| compound | symmetry | functional | result | experimental value |
|---|---|---|---|---|
| tetragonal GaInLi2Te4 | I-4 | HSE06 | computed electronic band gap 2.47 eV | - |
| hexagonal C3Nb2STi2 | P6_3/mmc | r2SCAN | ΔH_f -1.04 eV atom⁻¹ | - |
| orthorhombic AlIrSc | Pnma | r2SCAN | bulk elastic modulus 146 GPa | - |
| Gd5Si2Sb2 | Cmce | PBE | largest site-resolved magnetic moment 7.20 Bohr magnetons; spontaneous magnetization 1.77 T; abs((N_↑ − N_↓)/(N_↑ + N_↓)) at E_F 13 %; energy advantage of parallel spin alignment over the best alternative arrangement 11 meV per magnetic atom | - |
| monoclinic BiLuSe3 | P2_1/m | r2SCAN+rVV10 | magnetic moment 0.00 μ_B/atom | - |
| calcite-type BFeO3 | - | r2SCAN+rVV10 | largest site-resolved magnetic moment 3.93 Bohr magnetons; spontaneous magnetization 0.00 T; energy advantage of parallel spin alignment over the best alternative arrangement -170 meV per magnetic atom | ordered moment 4.7 μB (for Fe, at 77 K), saturation magnetisation 0.0115 T (300 K) |
| hexagonal CdO4TlV | P6_3 | r2SCAN | magnetic moment 0.00 μ_B/atom | - |
| BaPdS2 | Cmcm | rev-vdW-DF2 | V/N 25.2 A^3/atom | - |